First-principles data

compound, symmetry, theory, result, measured
PdCl2, C2/m, optB86b-vdW, energy of formation -0.60 eV per atom, PdCl2 (phase not stated): formation enthalpy = -0.593 eV/atom (298 K)
LaPdHg2, #63, DFT (PBE), density 11.29 g/cm³; energy above competing phases -35 meV/atom; cohesive energy 2.68 eV/atom; states at Fermi level 0.45 per eV per atom, -
RbBiF6, Fm-3m, hybrid DFT (HSE06), net moment 0.00 μB per atom, -
Ni3Bi2S2, #166, DFT (r2SCAN), density 7.31 g/cm³; energy above competing phases 199 meV/atom; cohesive energy 3.61 eV/atom; states at Fermi level 0.44 per eV per atom, "Ni3Bi2S2 (parkerite, Pmc21): density = 8.4 g/cm³"
defect chalcopyrite cadmium indium telluride, -, the RPA on the volume (on PBEsol's orbitals), volume by the RPA 35.04 Å³ per atom, volume = 34.10 Å³/atom (diffraction)
MnRhAs, P-62m, DFT (PBE), volume 14.8 Å³ per atom, volume = 15.02 Å³/atom (diffraction)
TiCoSi, #62, DFT (r2SCAN), volume 12.9 Å³ per atom, -
Rb2PbBr2Cl4, #139, r2SCAN+rVV10, energy of formation -1.50 eV per atom, -